* 4H-NbSe2 (P-6m2), Te substituting for Se (site 1 of 4), 12.5% Te: LAK density of states within about 0.4 eV of the Fermi level 0.719 states/eV per atom
* tetragonal V2In (I4/mmm, tetragonal), (110) slab, 8.9 Å thick film: DFT (r2SCAN) density of states within about 0.2 eV of the Fermi level 0.964 states/eV per atom
* TeO3 (C2/m): HSE06+D3 volume 13.9 Å³ per atom [experiment: TeO3 (R-3c): volume = 11.35 Å³/atom (diffraction)]
* Sc5GeS4, thin film exposing the (110) face, ~12 Å thick ({210} of the parent cubic lattice), outermost Sc replaced by Lu: HSEsol+SOC calculated band gap 0.00 eV
* monoclinic Fr4Mg2Se3S (Cm, monoclinic): MS-PBEl hole mass (harmonic mean over directions) 1.597 m_e, energy of mixing from Fr2MgS2 and Fr2MgSe2 in the Ibam structure 1.080 meV/atom
* Ba2Ag2Sn, thin film exposing the (010) face, slab thickness of about 13 Å, indexed in the ordered cell, Ag atoms nearest the surface replaced with Cu: hybrid DFT (HSE06) calculated band gap 0.00 eV
* monoclinic MgGaAlO4 (C2/m, monoclinic), germanium incorporated on the gallium sublattice (Ge_Ga), 1 out of 6: DFT-PBEsol (remark: doubtful: the cell isn't fully relaxed) net spin moment of the cell 0.778 μB, largest spin moment on one atom 0.187 μB
* Mg8In (I4/mmm), neutral B interstitial, 27-atom cell, Mg-rich: DFT (r2SCAN) defect formation energy 1.01 eV
* tetragonal Ba2Pd3AuSn4 (P-4m2, tetragonal): DFT (r2SCAN) density of states within about 0.4 eV of the Fermi level 0.503 states/eV per atom
* orthorhombic LaInOSe2 (Aem2, orthorhombic), neutral lanthanum vacancy (V_La), 30-atom cell, μi = μi(pure element): DFT-PBEsol (remark: doubtful) defect formation energy 10.68 eV
* NbW3MoC5 (P3m1), neutral C vacancy (site 2 of 5), 40-atom cell, from the pure elements: hybrid DFT (HSE06) (remark: doubtful: it includes the strain energy of another functional's geometry) defect formation energy 2.47 eV
* cubic Ba2ZrPdO6 (Fm-3m, cubic): HISS calculated widest gap near the Fermi level 3.897 eV, calculated gap between filled and empty levels 3.897 eV
* cubic TiAs (P213, cubic): DFT-PBEsol energy of formation -0.93 eV per atom [experiment: TiAs (P63/mmc): formation enthalpy = -35.8 kcal/mol, or -0.776 eV/atom (298 K)]
* tetragonal YB2C2 (I4/mcm, tetragonal), tantalum incorporated on the yttrium sublattice (Ta_Y), 1 out of 8: BEEF-vdW density of states within about 0.4 eV of the Fermi level 0.170 states/eV per atom
* tetragonal ScCu4P2 (P42/mnm, tetragonal), neutral phosphorus on the copper site (P_Cu), 28-atom cell, μi = μi(pure element): optPBE-vdW (remark: doubtful: it includes the strain energy of another functional's geometry) defect formation energy 1.96 eV
* hexagonal Hf4GeC2P (P-6m2, hexagonal), boron incorporated on the carbon sublattice (B_C), 1 out of 8: DFT (r2SCAN) substitution energy 0.87 eV
* rutile-type IrO2: DFT (LDA) density of states within about 0.2 eV of the Fermi level 0.479 states/eV per atom
* tetragonal NaFeP (P4/nmm, tetragonal), (101) slab, 9.8 Å thick film: r2SCAN+rVV10 net moment 0.74 μB per atom
* tetragonal RbIn4 (I4/mmm, tetragonal), neutral indium vacancy (V_In) (4-fold site), periodic cell with 25 atoms: hybrid DFT (HSE06) density of states within about 0.4 eV of the Fermi level 0.333 states/eV per atom
* spinel Mg2VO4: DFT-PBEsol density of states within about 0.4 eV of the Fermi level 0.370 states/eV per atom, spin polarisation near the Fermi level 99.85 %, shear modulus (Hill average) 76.36 GPa, Young's modulus (Hill average) 198.1 GPa, elastic constant C11 244.4 GPa, elastic constant C12 122.3 GPa
* WCo3 (Pmmn), (100) surface, 8.1 Å film: DFT-PBEsol surface energy 3.09 J/m²
* YAlO3, thin film exposing the (010) face, ~11 Å thick, indexed on the ordered crystal's axes: vdW-DF3-opt1 ionization potential 6.39 eV
* orthorhombic MoCoNi2 (Cmcm, orthorhombic), (001) slab, 8.3 Å thick film: DFT-PBEsol surface energy 2.60 J/m²
* monoclinic Y4BiAs2Se (P2/m, monoclinic): DFT (r2SCAN) lattice constant a 7.252 Å, lattice constant b 4.189 Å, lattice constant c 7.313 Å